DFT results

Ag3BiTe3 [R-3] by HSE06, with r²SCAN's spin-orbit correction → calculated band gap E_g in the photovoltaic cell 0.82 eV
K2Mn3O7 [P-1] by r2SCAN meta-GGA → B_0 87 GPa
orthorhombic Sr₂Fe₂O₅ [Fmmm] by r²SCAN+U → average volume per atom 13.7 Å³ per atom; vs observed: Sr2Fe2O5 (Ima2): volume 13.57 Å³/atom (diffraction)
Ti2N [P-31m] by the RPA on formation and cohesion (on r²SCAN's orbitals) (remark: from hcp Ti) → RPA-calculated E_form -1.25 eV per atom; vs observed: Ti2N (P42/mnm): formation enthalpy -397.4 kJ/mol (handbook value quoted as experimental)
rhombohedral sodium cyanate [R3m] by r2SCAN meta-GGA → average volume per atom 13.9 Å³ per atom; vs observed: volume 13.93 Å³/atom (diffraction)
CaCr3O(PO4)3 [P21/m] by HSE06 hybrid DFT → formation energy from the elements -2.50 eV per atom
orthorhombic MoFe₂B₄ [Immm] by r2SCAN meta-GGA → formation energy from the elements -0.32 eV per atom
orthorhombic Gd₂Co₂Al [Immm] by r2SCAN meta-GGA → elastic shear modulus 31 GPa, tensile modulus 82 GPa
tetragonal MgMn₂S₄ [I4₁/amd] by r2SCAN meta-GGA → average volume per atom 19.6 Å³ per atom
monoclinic indium(III) sulfide [Cc] by HSE06 hybrid DFT → calculated direct gap E_g^dir 2.13 eV, density ρ 3.95 g cm⁻³, decomposition energy ΔE_d (compound minus competing phases) 24 meV per atom; vs observed: In2S3 (β, I41/amd): smallest direct gap 2.03 eV (300 K, optical), density 4.63 g/cm³ (300 K)
(21-30)-oriented hexagonal Cu₂ZrSn surface [P6₃/mmc] by r2SCAN meta-GGA → γ_surf 1.54 J m⁻²
Ga2GeBi2 [C2/m] by r²SCAN+rVV10 → density ρ 8.17 g cm⁻³, decomposition energy ΔE_d (compound minus competing phases) 171 meV per atom, E_coh 2.87 eV per atom, density of states at the Fermi level 0.32 per eV per atom
chalcopyrite CuAlS2 [I-42d] by r²SCAN+rVV10 → magnetic moment per atom 0.00 μ_B/atom
orthorhombic Mn₅Ir [Cmmm] by r2SCAN meta-GGA (remark: the magnetic order is undecided) → magnetic moment per atom 0.50 μ_B/atom
cubic La₃Cu₃Bi₄ [I-43d] by r2SCAN meta-GGA → calculated band gap 0.46 eV
nickelskutterudite (NiAs₃) by r2SCAN meta-GGA → B_0 104 GPa
cubic potassium fluoride [Fm-3m] by r2SCAN meta-GGA → formation energy from the elements -2.93 eV per atom; vs observed: formation enthalpy -567.3 kJ/mol (298 K)
tetragonal Fe₃Co₄Si [I4/mmm] by PBEsol+DMFT at 600 K with a fixed double counting, paramagnetic → DMFT gap in the paramagnetic phase 0.0 eV, max. local √⟨m_z²⟩ (DMFT) 2.72 μB, max. long-lived local moment m_z (DMFT, PM phase) 2.48 μB
LiNbO3-type magnesium metatitanate [R3c] by r2SCAN meta-GGA → formation energy from the elements -3.22 eV per atom; vs observed: MgTiO3 (geikielite, rhombohedral, R-3): formation enthalpy -1573 kJ/mol (298 K)
(1 0 0)-oriented MgCu2-type SrAl₂ surface by r2SCAN meta-GGA → γ_surf 0.84 J m⁻²
(1 1 2)-oriented tetragonal MnGaGe surface [P4/nmm] by r2SCAN meta-GGA → workfunction 4.28 eV
monoclinic Sr₂P₂S₆ [P2₁/c] by G0W0@r²SCAN → lowest direct r2SCAN+G0W0 bandgap 5.10 eV, direct QP gap minus fundamental QP gap (G_0W_0 from r2SCAN) 0.00 eV
Pt3Si [Pnma] by r2SCAN meta-GGA → magnetic moment per atom 0.00 μ_B/atom
(2 1 1)-oriented A15 V₃Ir surface by r2SCAN meta-GGA → γ_surf 3.41 J m⁻²